{"formula": "CrFeCoPb", "sg": "F-43m", "xc": "HSE06 hybrid DFT", "remark": "doubtful", "computed band gap [eV]": 0.00}
{"formula": "Ba2Au4ZnGaIn2", "sg": "C222, No. 21", "case": "(001) plane strained biaxially by +2%", "xc": "r2SCAN+SOC", "energy relative to the unstrained cell [meV/atom]": 3.325, "mean in-plane stress, positive in tension [GPa]": 1.080}
{"formula": "NaCu2AsTe4", "sg": "I-42m, No. 121", "xc": "PET-OMat-S (machine-learned potential)", "volume [Å³ per atom]": 30.5}
{"formula": "Sc4ZrRh", "sg": "P4/mmm, No. 123", "xc": "HSE06 hybrid DFT", "computed band gap [eV]": 0.00}
{"formula": "Zn2STe", "sg": "P-4m2, No. 115", "case": "+1.6% uniaxial strain parallel to [001]", "xc": "r2SCAN meta-GGA", "volume [Å³ per atom]": 23.9}
{"formula": "TiRh2Al", "sg": "P4/mmm, No. 123", "xc": "HSEsol", "density of states within about 0.2 eV of the Fermi level [states/eV per atom]": 0.375, "mean Fermi velocity [10⁵ m/s]": 5.303}
{"formula": "K2ThSnSe3S", "sg": "Pm, No. 6", "xc": "r2SCAN+D3(BJ)-ATM", "hole mass (harmonic mean over directions) [m_e]": 0.592}
{"formula": "HfSn2Te6", "sg": "P-3m1, No. 164", "case": "(0001) plane strained biaxially by -1%", "xc": "r2SCAN+D3(BJ)", "volume [Å³ per atom]": 31.8}
{"formula": "3R-MoSe2", "sg": "R3m", "xc": "PBEsol+DMFT", "largest lasting moment of a d shell in the paramagnet [μB]": 0.048, "largest instantaneous moment of a d shell [μB]": 1.755}
{"formula": "Y2Si3", "sg": "Imm2", "xc": "r2SCAN meta-GGA", "electron-phonon coupling constant λ": 0.300, "electrons' mean free path at 300 K [nm]": 8.092}
{"formula": "Sc3HfZr2Ni6", "sg": "C2/m, No. 12", "case": "(001) plane strained biaxially by +1%", "xc": "r2SCAN meta-GGA", "lowest optical phonon at the zone centre (negative if imaginary) [cm⁻¹]": -35.36}
{"formula": "BeZnCd2SeTe3", "sg": "Amm2", "xc": "HSE06 hybrid DFT", "computed band gap [eV]": 1.62}
{"formula": "Cu5Pd", "sg": "R32, No. 155", "xc": "r2SCAN meta-GGA", "lowest optical phonon at the zone centre (negative if imaginary) [cm⁻¹]": 95.08}
{"formula": "Sr3VPO8", "sg": "R3m, No. 160", "xc": "HISS", "computed smallest direct gap [eV]": 6.619, "hole mass (harmonic mean over directions) [m_e]": 2.378, "shear modulus (Hill average) [GPa]": 42.36, "Young's modulus (Hill average) [GPa]": 110.5, "elastic constant C11 [GPa]": 139.8, "elastic constant C12 [GPa]": 61.57}
{"formula": "hexagonal La2O3", "sg": "P-3m1", "case": "+0.8% biaxial strain in the (10-10) plane", "xc": "mTASK", "computed smallest direct gap [eV]": 5.863, "experimental value": "La2O3 (C-form, Ia-3): optical gap = 5.6 eV (film, onset of strong absorption, UV absorption edge)"}
{"formula": "Hg3Te2I2", "sg": "I213, No. 199", "xc": "MS1", "volume [Å³ per atom]": 37.9, "experimental value": "Hg3Te2I2 (C2/c): volume = 34.77 Å³/atom (diffraction)"}